First-principles data

With WC, we obtain for LiFeF4 (Cmmm) (+1.6% uniaxial strain along [100]) a magnetic moment of 0.00 μB per atom. With PBEsol+DMFT, we obtain for trigonal VTiSiC₃ (P3m1) (shear strain of +3.6% between the [11-20] and [1-100] directions) a maximum long-time d-shell magnetic moment in the paramagnetic phase of 0.138 Bohr magnetons, a maximum equal-time d-shell moment of 1.659 Bohr magnetons and a quasiparticle mass enhancement 1/Z of 1.112. Calculations on tetragonal ordered Hf₀.₅Zr₀.₅C (P4/mmm) with PET-OMAD-S (machine-learned potential) yield a K0 of 224 GPa. With r2SCAN, we obtain for hexagonal YMoC₂ (P6₃/mmc) (cell parameters taken from ScMoC₂) a mean nearest-neighbour distance of 2.175 Å and a mean bond length between the Y site and its 6 nearest neighbours of 2.357 Å. Calculations on Ta3MoGeP3 (Amm2) with PBEsol (remark: without LO-TO splitting) yield a highest-frequency Γ mode without LO–TO splitting of 398 cm^-1. Calculations on cubic ordered Mg₀.₂₅Cd₀.₅Zn₀.₂₅ (Fm-3m) with LDA (remark: doubtful: the cell is unstable against strain in DFT) yield an elastic stiffness coefficient c11 of 46.81 GPa, an elastic stiffness coefficient c12 of 73.05 GPa and an elastic stiffness coefficient c44 of 9.33 GPa. Calculations on cubic LiTl₂AlCl₆ (Fm-3m) with PBEsol yield a mean high-frequency relative permittivity of 4.045, a directionally averaged long-wavelength refractive index of 2.011, a birefringence (ne − no) of 0.000 and a lowest zone-center optical phonon frequency (negative if imaginary) of -26.00 cm^-1. With PBEsol, we obtain for tetragonal LaLuCu₂O₂S₂ (P4mm) a CBM effective mass of 0.33 mₑ. Calculations on Ruddlesden-Popper Ba₂ZrO₄ (I4/mmm) with PBEsol yield a lowest zone-center optical phonon frequency (negative if imaginary) of 78.03 cm^-1. With HSE06, we obtain for HfWTiN3 (P-3m1) a heat of formation of -1.09 eV/atom. Calculations on Ga2AlAs2Sb5 (R3m) with MACE-MPA-0 (machine-learned potential) yield a lowest zone-center optical phonon frequency (negative if imaginary) of 28.53 cm^-1. With HSE06, we obtain for EuMn2Bi2 (P-3m1) (remark: not the ground state) a V/N of 31.0 Å³/atom. Calculations on trigonal AuSbAs (P3m1) with r2SCAN yield a lowest zone-center optical phonon frequency (negative if imaginary) of 80.35 cm^-1. With HSE06, we obtain for rutile NbO2 (P42/mnm) (at 2.5 GPa) (remark: without LO-TO splitting) a highest-frequency Γ mode without LO–TO splitting of 672 cm^-1. Experiment gives unstrained NbS2 (3-layer polytype, R3m) a highest zone-centre phonon of 450 cm⁻¹ (Raman spectroscopy). Calculations on 3R-NbS2 (R3m) (+1.5% shear strain between [11-20] and [0001]) with GFN1-xTB (tight binding) (remark: doubtful: it relaxed to a cell whose proportions differ from the given one's by over 8%; without LO-TO splitting) yield a highest-frequency Γ mode without LO–TO splitting of 344 cm^-1. Calculations on VWCuPt (Pmmm) with r2SCAN (remark: without LO-TO splitting) yield a highest-frequency Γ mode without LO–TO splitting of 237 cm^-1. Calculations on brookite TiO2 (Pbca) with GFN1-xTB (tight binding) yield a lowest zone-center optical phonon frequency (negative if imaginary) of 84.65 cm^-1. Calculations on rhombohedral ZnSiS₃ (R-3) with optPBE-vdW yield a lowest zone-center optical phonon frequency (negative if imaginary) of 66.36 cm^-1. With PET-OMat-S (machine-learned potential), we obtain for cubic NbOsP (F-43m) an isotropic aggregate VP of 5.453 km s⁻¹, a transverse elastic wave velocity in the polycrystal of 2.626 km s⁻¹ and a Debye characteristic temperature from elastic data of 340.1 K. Calculations on rhombohedral Sn₄CdSTe₄ (R3m) with PBE0 yield a computed smallest direct gap of 0.818 eV. In experiments on unstrained FeVO4 (P-1), the ordered moment is 4.51 μB (for Fe, the largest of three sites, along the ellipse's major axis, at 2 K, by neutron diffraction). Calculations on orthorhombic iron(III) vanadate (F222) (cell parameters taken from FeNbO₄) with r2SCAN+rVV10 yield a highest spin magnetic moment among all atomic sites of 3.957 Bohr magnetons. Calculations on rhombohedral SnBi₃ (R-3m) with PBEsol yield a V/N of 31.9 Å³/atom. Calculations on TaS (P63/mmc) with r2SCAN (remark: without LO-TO splitting) yield a highest-frequency Γ mode without LO–TO splitting of 376 cm^-1. Calculations on triclinic Cd₂Zn₄SeS₅ (P1) with r2SCAN yield a CBM effective mass of 0.17 mₑ.